Within GGA-PBEsol, a sheet of CoCrS2Br2 (-2% uniaxial strain along a shortest lattice vector) is found to have a length of lattice vector a of 3.340 Å, a length of lattice vector b of 9.023 Å, an average distance from each atom to its closest neighbor of 2.306 Å, a vertical distance between the top and bottom atoms of 5.804 Å, a d$_{min}$(S–first shell) of 2.199 Å and a maximum distance from S to its first-shell neighbors of 2.396 Å.
trigonal Hf$_2$WS$_2$Se$_4$ (space group P3m1) was studied in rev-vdW-DF2, where its length of lattice vector a equals 3.476 Å, its unit-cell parameter c equals 19.76 Å, its density equals 7.395 g/cc, its average distance from each atom to its closest neighbor equals 2.597 Å, its d$_{min}$(W–first shell) equals 2.495 Å and its maximum distance from W to its first-shell neighbors equals 2.496 Å.
Within r²SCAN+D3(BJ), monoclinic RbVOBr$_4$ (space group C2) (remark: doubtful: two programs disagree under rev-vdW-DF2) is found to have a length of lattice vector a of 12.38 Å, a length of lattice vector b of 4.421 Å and a unit-cell parameter c of 7.509 Å.
Within r²SCAN, orthorhombic Ti$_3$Pd$_2$PtGe$_2$Si (space group Amm2) (uniaxial strain ∥ [001]: +3%) is found to have a length of lattice vector a of 3.653 Å, a length of lattice vector b of 11.30 Å, a unit-cell parameter c of 6.720 Å, a density of 8.679 g/cc, an average distance from each atom to its closest neighbor of 2.551 Å and a d$_{min}$(Pd–first shell) of 2.477 Å.
Zr2VS4Te2 (space group Cm) was studied in r²SCAN+D3(BJ), where its length of lattice vector a equals 14.13 Å, its length of lattice vector b equals 3.614 Å, its unit-cell parameter c equals 9.469 Å, its density equals 4.551 g/cc, its average distance from each atom to its closest neighbor equals 2.550 Å and its cell angle beta (conventional cell) equals 111.4 deg.
orthorhombic CsNpAgS$_3$ (cesium neptunium silver sulfide) (space group Cmcm) ((001) in-plane biaxial strain of +1.2%) was studied in GGA-PBEsol, where its length of lattice vector a equals 4.100 Å, its length of lattice vector b equals 15.27 Å, its unit-cell parameter c equals 10.22 Å, its density equals 5.954 g/cc, its average distance from each atom to its closest neighbor equals 2.673 Å and its d$_{min}$(Ag–first shell) equals 2.442 Å. Experiment gives CsNpAgS3 (Cmcm) a = 4.077, b = 15.144, c = 10.441 Å (100 K, diffraction, on the paper's own axes).
Within HSE, rhombohedral InGa$_6$As$_7$ (indium gallium arsenide) (space group R3m) is found to have a length of lattice vector a of 4.053 Å, a unit-cell parameter c of 69.64 Å, a density of 5.318 g/cc and an average distance from each atom to its closest neighbor of 2.465 Å.
rhombohedral K$_2$MnGeF$_6$ (space group R-3) ((0001) in-plane biaxial strain of +2%) was studied in HSE, where its length of lattice vector a equals 6.231 Å, its unit-cell parameter c equals 14.43 Å, its density equals 3.284 g/cc, its average distance from each atom to its closest neighbor equals 2.274 Å, its d$_{min}$(F–first shell) equals 2.134 Å and its maximum distance from F to its first-shell neighbors equals 2.245 Å.
Ba2SrY3Ag3Sn3 (space group Imm2) (-1% biaxial strain in the (100) plane) was studied in r²SCAN, where its length of lattice vector a equals 5.553 Å, its length of lattice vector b equals 16.40 Å, its unit-cell parameter c equals 7.701 Å, its density equals 6.197 g/cc, its average distance from each atom to its closest neighbor equals 3.281 Å and its d$_{min}$(Sr–first shell) equals 3.231 Å.
Within r²SCAN, monoclinic Co$_4$Al$_2$Si$_3$Ge (space group Cm) (at p = 5 GPa) is found to have a length of lattice vector a of 11.38 Å, a length of lattice vector b of 3.881 Å, a unit-cell parameter c of 6.729 Å, a density of 6.183 g/cc, an average distance from each atom to its closest neighbor of 2.275 Å and a d$_{min}$(Ge–first shell) of 2.269 Å.
Within HSE, trigonal CaZrSeO$_6$ (space group P312) ((11-20) in-plane biaxial strain of -1.6%) is found to have a length of lattice vector a of 5.153 Å, a unit-cell parameter c of 4.879 Å, a density of 4.472 g/cc, an average distance from each atom to its closest neighbor of 1.887 Å, a d$_{min}$(O–first shell) of 1.787 Å and a maximum distance from O to its first-shell neighbors of 1.799 Å.
Within HSE06+D3, trigonal Mo$_3$Se$_4$Te$_2$ (space group P3m1) (at p = 4 GPa) is found to have a length of lattice vector a of 3.288 Å, a unit-cell parameter c of 19.74 Å, a density of 7.715 g/cc, an average distance from each atom to its closest neighbor of 2.555 Å, a d$_{min}$(Te–first shell) of 2.657 Å and a maximum distance from Te to its first-shell neighbors of 2.657 Å.
Within HSE, hexagonal SrNiO3 (space group P63/mmc) (+1.5% uniaxial strain along [1-100]) is found to have a length of lattice vector a of 5.439 Å, a unit-cell parameter c of 4.727 Å, a density of 5.380 g/cc, an average distance from each atom to its closest neighbor of 2.015 Å, a d$_{min}$(Sr–first shell) of 2.685 Å and a maximum distance from Sr to its first-shell neighbors of 2.934 Å. As measured, unstrained SrNiO3 (P63/mmc) has a = 5.355, c = 4.86 Å.
Within r²SCAN, V5MnSi2 (space group P-4m2) is found to have a length of lattice vector a of 4.614 Å, a unit-cell parameter c of 4.635 Å, a density of 6.157 g/cc, an average distance from each atom to its closest neighbor of 2.374 Å, a d$_{min}$(Mn–first shell) of 2.317 Å and a maximum distance from Mn to its first-shell neighbors of 2.828 Å.
Within GGA-PBEsol, L12 Cu$_3$Ag is found to have a length of lattice vector a of 3.715 Å, a density of 9.671 g/cc and an average distance from each atom to its closest neighbor of 2.627 Å.
Within HSE, Ga2Al4P3Sb3 (space group P-4m2) (-3.6% biaxial strain in the (001) plane) is found to have a length of lattice vector a of 3.954 Å, a unit-cell parameter c of 18.04 Å, a density of 4.155 g/cc, an average distance from each atom to its closest neighbor of 2.436 Å, a d$_{min}$(Ga–first shell) of 2.391 Å and a maximum distance from Ga to its first-shell neighbors of 2.576 Å.
rhombohedral Nb-Pt-Co compound Nb$_2$PtCo$_3$ (space group R-3m) was studied in r²SCAN, where its length of lattice vector a equals 4.774 Å, its unit-cell parameter c equals 12.26 Å, its density equals 11.48 g/cc, its average distance from each atom to its closest neighbor equals 2.533 Å, its d$_{min}$(Nb–first shell) equals 2.787 Å and its maximum distance from Nb to its first-shell neighbors equals 3.009 Å.
Within GGA-PBEsol, tetragonal NpCuPO (space group P4/nmm) is found to have a length of lattice vector a of 3.718 Å, a unit-cell parameter c of 8.058 Å, a density of 10.36 g/cc and an average distance from each atom to its closest neighbor of 2.303 Å. Experimentally, it has a = 3.773 Å (single crystal, 100 K, single-crystal X-ray diffraction).
Within r²SCAN, tetragonal Cs$_2$NiF$_5$ (cesium nickel fluoride) (space group P4/mmm) is found to have a length of lattice vector a of 6.381 Å, a unit-cell parameter c of 4.096 Å, a density of 4.177 g/cc and an average distance from each atom to its closest neighbor of 2.159 Å.
tetragonal NdSF (space group P4/nmm) was studied in GGA-PBEsol, where its length of lattice vector a equals 3.890 Å, its unit-cell parameter c equals 6.799 Å, its density equals 6.303 g/cc and its average distance from each atom to its closest neighbor equals 2.609 Å. Measurements on it find a = 3.933, c = 6.908 Å (X-ray diffraction) and a density of 6.23 g/cm³ (tetragonal PbFCl type, X-ray density).
tetragonal Ti-Al compound Ti$_5$Al$_{11}$ (space group P4mm) (uniaxial strain ∥ [110]: +2.4%) was studied in r²SCAN, where its length of lattice vector a equals 3.947 Å, its unit-cell parameter c equals 16.32 Å, its density equals 3.502 g/cc, its average distance from each atom to its closest neighbor equals 2.751 Å, its d$_{min}$(Ti–first shell) equals 2.739 Å and its maximum distance from Ti to its first-shell neighbors equals 2.932 Å.
PuIn3 (space group P4/mmm) (+0.8% biaxial strain in the (001) plane) was studied in GGA-PBEsol (remark: not the ground state), where its length of lattice vector a equals 4.610 Å, its unit-cell parameter c equals 4.555 Å, its density equals 10.09 g/cc, its average distance from each atom to its closest neighbor equals 3.240 Å, its d$_{min}$(In–first shell) equals 3.240 Å and its maximum distance from In to its first-shell neighbors equals 3.260 Å. In the lab, unstrained PuIn3 (partially ordered AuCu3 type, Pm-3m) shows a density of 9.9 g/cm³ (X-ray).
Within r²SCAN, orthorhombic W-Co-Pt-Ni compound W$_6$CoPtNi$_4$ (space group Amm2) ((100) in-plane biaxial strain of -3%) is found to have a length of lattice vector a of 2.710 Å, a length of lattice vector b of 5.143 Å, a unit-cell parameter c of 22.19 Å, a density of 17.09 g/cc, an average distance from each atom to its closest neighbor of 2.555 Å and a d$_{min}$(Pt–first shell) of 2.572 Å.
Within r²SCAN+D3(BJ), trigonal Pt$_5$Se$_6$Te$_4$ (space group P-3m1) is found to have a length of lattice vector a of 3.870 Å, a unit-cell parameter c of 25.64 Å, a density of 9.783 g/cc, an average distance from each atom to its closest neighbor of 2.589 Å, a d$_{min}$(Se–first shell) of 2.546 Å and a maximum distance from Se to its first-shell neighbors of 2.576 Å.
Within r²SCAN, monoclinic LuCoF$_5$ (lutetium cobalt fluoride) (space group C2/c) is found to have a length of lattice vector a of 8.857 Å, a length of lattice vector b of 6.643 Å, a unit-cell parameter c of 7.371 Å, a density of 5.506 g/cc, an average distance from each atom to its closest neighbor of 2.033 Å and a cell angle beta (conventional cell) of 113.8 deg.
Cr3Cu (space group Cmmm) was studied in r²SCAN, where its length of lattice vector a equals 2.871 Å, its length of lattice vector b equals 3.894 Å, its unit-cell parameter c equals 8.146 Å, its density equals 8.007 g/cc and its average distance from each atom to its closest neighbor equals 2.419 Å.
orthorhombic TiSe$_5$ (titanium selenide) (space group Cmcm) was studied in r²SCAN+D3(BJ), where its length of lattice vector a equals 3.562 Å, its length of lattice vector b equals 13.40 Å, its unit-cell parameter c equals 12.13 Å, its density equals 5.076 g/cc, its average distance from each atom to its closest neighbor equals 2.491 Å and its d$_{min}$(Se–first shell) equals 2.330 Å.
Within r²SCAN, MoFe2B4 (space group Immm) is found to have a length of lattice vector a of 3.003 Å, a length of lattice vector b of 3.044 Å, a unit-cell parameter c of 12.66 Å, a density of 7.196 g/cc, an average distance from each atom to its closest neighbor of 1.950 Å and a d$_{min}$(Mo–first shell) of 2.327 Å. Experiment gives it a = 2.984, b = 3.128, c = 12.7 Å (diffraction, on the paper's own axes).
Within r²SCAN, α-NbPt$_3$ ((100) in-plane biaxial strain of -0.5%) is found to have a length of lattice vector a of 4.610 Å, a length of lattice vector b of 5.544 Å, a unit-cell parameter c of 4.874 Å, a density of 18.08 g/cc, an average distance from each atom to its closest neighbor of 2.772 Å and a d$_{min}$(Pt–first shell) of 2.771 Å. Experiment gives NbPt3 (Pmmn) a = 4.564, b = 5.534 Å (cell quoted from ICSD 645212, on the paper's own axes).
Within r²SCAN, monoclinic SrTi$_3$O$_7$ (strontium titanium oxide) (space group P2$_1$/m) (uniaxial strain ∥ [100]: -1%) is found to have a length of lattice vector a of 6.577 Å, a length of lattice vector b of 3.823 Å, a unit-cell parameter c of 10.76 Å, a density of 4.253 g/cc, an average distance from each atom to its closest neighbor of 1.904 Å and a d$_{min}$(O–first shell) of 1.770 Å.
orthorhombic C$_6$H$_{10}$N$_2$O$_4$ (space group Ibam) (at p = 3 GPa) was studied in r²SCAN+D3(BJ), where its length of lattice vector a equals 8.134 Å, its length of lattice vector b equals 12.06 Å, its unit-cell parameter c equals 6.414 Å, its density equals 1.839 g/cc, its average distance from each atom to its closest neighbor equals 1.124 Å and its d$_{min}$(H–first shell) equals 1.031 Å. When C6H10N2O4 (Ibam) is measured, a = 8.251, b = 12.409, c = 7.026 Å (293 K, diffraction, on the paper's own axes).
orthorhombic C$_6$H$_{13}$ClN$_2$ (space group Cmc2$_1$) (at p = 2 GPa) was studied in r²SCAN+D3(BJ), where its length of lattice vector a equals 6.765 Å, its unit-cell parameter c equals 9.406 Å, its density equals 1.556 g/cc, its average distance from each atom to its closest neighbor equals 1.142 Å, its d$_{min}$(H–first shell) equals 1.053 Å and its maximum distance from H to its first-shell neighbors equals 1.089 Å. Measurements on C6H13ClN2 (Cmc21) find a = 7.263, b = 10.065, c = 10.079 Å (120 K, diffraction, on the paper's own axes).